Calculated properties

Mo2S3Se (P3m1, no. 156), -1% axial strain in the [1-100] direction
functional: rev-vdW-DF2
theoretical bandgap energy: 0.66 eV
experiment: Mo2S3Se (alloy, P63/mmc): optical gap 1.79 eV (1 layer, photoluminescence)